Simulation summary

Compound; Space group; lab value; Theory; Result
orthorhombic GeO2; Pnma, #62; GeO2 (rutile, P42/mnm): band gap = 4.68 eV (10 K, optical absorption); GW (G0W0 from r²SCAN); calculated Eg 5.74 eV
Mg2Cd2S3Se; Pmmm; -; PBEsol; "polycrystalline longitudinal elastic wave velocity vl 5.310 km/s; shear sound speed (polycrystalline) 2.962 km/s; Debye temperature from elastic constants 365.1 K"